compound & symmetry & case & experiment & method & remark & result \\
\hline
stannite silver zinc tin sulfide & - & - & a = 5.786, c = 10.829 Å (pirquitasite, stannite type); Ag2ZnSnS4 (pirquitasite, I-4): density = 4.822 g/cm³ (X-ray density, natural mineral) & r2SCAN & - & lattice constant a 5.482 Å; lattice constant c 12.18 Å; density 4.790 g/cm³; mean distance to the nearest neighbour 2.410 Å \\
Al6As5Sb & P3m1 & - & - & r2SCAN & - & lattice constant a 4.073 Å; lattice constant c 19.98 Å; density 3.809 g/cm³; mean distance to the nearest neighbour 2.472 Å \\
Ta3O8 & Pmma & -0.75% uniaxial strain along [010] & Ta3O8 (Pmma): a = 16.702, b = 3.84, c = 8.929 Å (diffraction, on the paper's own axes) & r2SCAN & - & lattice constant a 16.86 Å; lattice constant b 3.854 Å; lattice constant c 9.045 Å; density 7.579 g/cm³; mean distance to the nearest neighbour 1.947 Å; shortest distance from O to its first shell of neighbours 1.898 Å \\
Al6CuRu2 & C2/c & uniaxial [010] strain of -1.5% & - & r2SCAN & - & lattice constant a 7.200 Å; lattice constant b 12.17 Å; lattice constant c 7.148 Å; density 4.816 g/cm³; mean distance to the nearest neighbour 2.504 Å; shortest distance from Ru to its first shell of neighbours 2.494 Å \\
Co2CrMnZr2 & Cmcm & biaxially strained by +3% in the (100) plane & - & PBEsol & doubtful & lattice constant a 4.909 Å; lattice constant b 8.738 Å; lattice constant c 8.018 Å; density 7.865 g/cm³; mean distance to the nearest neighbour 2.573 Å; shortest distance from Cr to its first shell of neighbours 2.448 Å \\
LaMg2Pt & Cmcm & - & - & r2SCAN & - & lattice constant a 4.325 Å; lattice constant b 10.46 Å; lattice constant c 8.297 Å; density 6.770 g/cm³; mean distance to the nearest neighbour 2.840 Å \\
C3Si2V & Cmc21 & ordering with Cmc21 symmetry, 44% of pairs unlike & - & r2SCAN & - & lattice constant a 3.115 Å; lattice constant b 16.64 Å; lattice constant c 5.019 Å; density 3.655 g/cm³; mean distance to the nearest neighbour 1.896 Å \\
CsF6Mn & R-3m & - & - & r2SCAN & doubtful & lattice constant a 7.768 Å; lattice constant c 7.798 Å \\
Au2GaZn & P63/mmc & under 7.5 GPa & - & r2SCAN & - & lattice constant a 4.258 Å; lattice constant c 8.406 Å; density 13.31 g/cm³; mean distance to the nearest neighbour 2.631 Å; shortest distance from Ga to its first shell of neighbours 2.577 Å; longest distance from Ga to its first shell of neighbours 2.577 Å \\
O4Pb2Sn & Pmc21 & - & - & r2SCAN & - & lattice constant a 6.591 Å; lattice constant b 8.820 Å; lattice constant c 8.820 Å; density 7.736 g/cm³; mean distance to the nearest neighbour 2.158 Å \\
CaF6LuNa & P3 & - & - & PBEsol & - & lattice constant a 5.936 Å; lattice constant c 3.488 Å; density 5.491 g/cm³; mean distance to the nearest neighbour 2.278 Å \\
O10SSeSn2 & C2 & under 1.5 GPa & - & HSE06 & - & lattice constant a 6.965 Å; lattice constant b 8.476 Å; lattice constant c 7.105 Å; density 4.439 g/cm³; mean distance to the nearest neighbour 1.653 Å; shortest distance from O to its first shell of neighbours 1.462 Å \\
lithium thioantimonate & I4/mmm & under 4.5 GPa & - & r2SCAN & - & lattice constant a 5.109 Å; lattice constant c 9.998 Å; density 3.446 g/cm³; mean distance to the nearest neighbour 2.467 Å; shortest distance from Li to its first shell of neighbours 2.499 Å; longest distance from Li to its first shell of neighbours 2.605 Å \\
ZrNi3Si2 & C2/m & - & - & r2SCAN & - & lattice constant a 14.91 Å; lattice constant b 3.676 Å; lattice constant c 8.989 Å; density 6.895 g/cm³; mean distance to the nearest neighbour 2.327 Å; β of the conventional cell 108.4 ° \\
ScBiO3 & Cc & - & - & PBEsol & - & lattice constant a 9.835 Å; lattice constant b 5.783 Å; lattice constant c 10.02 Å; density 7.422 g/cm³; mean distance to the nearest neighbour 2.107 Å; β of the conventional cell 108.5 ° \\
AuPd3Zr4 & Pm & - & - & r2SCAN & - & lattice constant a 5.515 Å; lattice constant b 4.410 Å; lattice constant c 6.361 Å; density 9.457 g/cm³; mean distance to the nearest neighbour 2.806 Å; β of the conventional cell 90.02 ° \\
Pd2PtC2 & C2 & -1.5% biaxial strain in the (010) plane & - & r2SCAN & - & lattice constant a 9.768 Å; lattice constant b 5.781 Å; lattice constant c 5.109 Å; density 11.54 g/cm³; mean distance to the nearest neighbour 2.034 Å; shortest distance from Pd to its first shell of neighbours 2.028 Å \\
Fe6Ge6Mn & P6/mmm & - & - & r2SCAN & - & lattice constant a 5.010 Å; lattice constant c 8.106 Å; density 7.781 g/cm³; mean distance to the nearest neighbour 2.522 Å; shortest distance from Mn to its first shell of neighbours 2.742 Å; longest distance from Mn to its first shell of neighbours 3.214 Å \\
beta-CCuNS & R3m & uniaxial [11-20] strain of +1.6% & unstrained CCuNS (3-layer polytype, R3m): a = 3.857, c = 16.449 Å (powder X-ray diffraction); unstrained CCuNS (phase not stated): density = 2.85 g/cm³ (described as amorphous powder) & HSE06 & - & lattice constant a 3.893 Å; lattice constant c 16.41 Å; density 2.786 g/cm³; mean distance to the nearest neighbour 1.477 Å; shortest distance from S to its first shell of neighbours 1.657 Å; longest distance from S to its first shell of neighbours 1.657 Å \\
Nb5Co & Cmmm & - & - & r2SCAN & - & lattice constant a 4.575 Å; lattice constant b 13.41 Å; lattice constant c 3.258 Å; density 8.696 g/cm³; mean distance to the nearest neighbour 2.713 Å \\
C7H10O5 & P1 & under 4 GPa & - & r²SCAN+D3(BJ) & - & lattice constant a 4.743 Å; lattice constant b 5.233 Å; lattice constant c 6.614 Å; density 1.876 g/cm³; mean distance to the nearest neighbour 1.114 Å; shortest distance from C to its first shell of neighbours 1.082 Å \\
tetragonal CHN & I4mm & - & a = 4.63, c = 4.34 Å (phase I (tetragonal, high-temperature), diffraction) & HSE06+D3 & doubtful: two programs disagree under rVV10 & lattice constant a 4.425 Å \\
FeMoCo16 & C2/m & - & - & r2SCAN & - & lattice constant a 8.309 Å; lattice constant b 7.521 Å; lattice constant c 7.084 Å; density 9.076 g/cm³; mean distance to the nearest neighbour 2.449 Å; β of the conventional cell 115.2 ° \\
ClLi4N & R-3m & biaxially strained by +3% in the (10-10) plane & unstrained ClLi4N (R-3m): a = 3.661, c = 19.743 Å (powder X-ray diffraction) & PBEsol & - & lattice constant a 3.610 Å; lattice constant c 20.21 Å; density 1.653 g/cm³; mean distance to the nearest neighbour 2.075 Å; shortest distance from Li to its first shell of neighbours 1.935 Å; longest distance from Li to its first shell of neighbours 2.158 Å \\